MgCa2H6 [I4/mmm]
functional: r²SCAN
cell volume per atom: 11.0 Å³/atom

K-struvite (KMgPO4·6H2O)
functional: r²SCAN
cell volume per atom: 9.3 Å³/atom
observed: volume = 9.47 Å³/atom (diffraction)

Gd3O4I [I-4m2]
functional: r²SCAN
cell volume per atom: 20.1 Å³/atom

LaB6 [Pm-3m]
functional: PBEsol
cell volume per atom: 10.1 Å³/atom
observed: volume = 10.26 Å³/atom (diffraction)

Cd4TeS3 [P-43m]
functional: r2SCAN+rVV10
cell volume per atom: 27.2 Å³/atom

Ca2H2S3 [R-3m]
functional: r²SCAN
cell volume per atom: 20.3 Å³/atom

InMo2Ta7 [P4/nmm]
functional: r2SCAN+rVV10
cell volume per atom: 17.9 Å³/atom

BiBO3 [Pna21]
functional: r²SCAN
cell volume per atom: 12.4 Å³/atom
observed: BiBO3 (P21/c): volume = 13.07 Å³/atom (diffraction)

SnTiF6 [R-3]
functional: r2SCAN+rVV10
cell volume per atom: 14.7 Å³/atom

LaAl2Ge2 [I4/mmm]
functional: PBE
cell volume per atom: 20.8 Å³/atom
observed: LaAl2Ge2 (P-3m1): volume = 22.43 Å³/atom (diffraction)

MgKCl3 [P63/mmc]
functional: r2SCAN+rVV10
cell volume per atom: 24.9 Å³/atom

Pt2KGe2 [I4/mmm]
functional: PBE
cell volume per atom: 23.3 Å³/atom

Co2DySi2 [I4/mmm]
functional: r²SCAN
cell volume per atom: 14.3 Å³/atom
observed: volume = 15.10 Å³/atom (diffraction)

TmNdSiO5 [P21/c]
functional: r²SCAN
cell volume per atom: 12.8 Å³/atom

pyrite-type PtP2 [Pa-3]
functional: r²SCAN
cell volume per atom: 15.6 Å³/atom
observed: volume = 15.40 Å³/atom (diffraction)

Au4Ca3 [R-3]
functional: PBE
cell volume per atom: 23.8 Å³/atom

trigonal SmF3
functional: r²SCAN
cell volume per atom: 12.2 Å³/atom
observed: SmF3 (Pnma): volume = 13.00 Å³/atom (diffraction)

chalcopyrite GaCuTe2 [I-42d]
functional: r2SCAN+rVV10
cell volume per atom: 26.9 Å³/atom

Rh6MgAs4 [P-6m2]
functional: r²SCAN
cell volume per atom: 15.2 Å³/atom
observed: volume = 15.03 Å³/atom (diffraction)

Zn2P2S6 [C2/m]
functional: optB86b-vdW
cell volume per atom: 19.8 Å³/atom

AlScO3 [P63/mmc]
functional: r2SCAN+rVV10
cell volume per atom: 10.3 Å³/atom
observed: AlScO3 (Pnma): volume = 9.30 Å³/atom (293 K, diffraction)

VKTeO5 [P-1]
functional: r²SCAN
cell volume per atom: 18.1 Å³/atom
observed: VKTeO5 (P21/c): volume = 15.41 Å³/atom (293 K, diffraction)

NiLa2O4 [Immm]
functional: r2SCAN+U
cell volume per atom: 14.5 Å³/atom
observed: NiLa2O4 (Cmce): volume = 13.44 Å³/atom (diffraction)

HfLu2 [C2/m]
functional: r²SCAN
cell volume per atom: 26.3 Å³/atom

CdGa2HfN4 [P3m1]
functional: HSE06
cell volume per atom: 12.5 Å³/atom

NiSi3As [P3m1]
functional: r²SCAN
cell volume per atom: 17.6 Å³/atom

beta-Ni4Mo
functional: r2SCAN+rVV10
cell volume per atom: 11.2 Å³/atom
observed: volume = 11.66 Å³/atom (diffraction)

AlAuTh [P-62m]
functional: r2SCAN+rVV10
cell volume per atom: 22.4 Å³/atom

AuLaSb2 [P4/nmm]
functional: r2SCAN+rVV10
cell volume per atom: 26.1 Å³/atom
observed: volume = 25.66 Å³/atom (diffraction)

RhSbS [Pmn21]
functional: r2SCAN+rVV10
cell volume per atom: 19.1 Å³/atom

double perovskite CaBa2TeO6
functional: r²SCAN
cell volume per atom: 14.9 Å³/atom

YPuO4 [P4/mmm]
functional: r²SCAN
cell volume per atom: 12.5 Å³/atom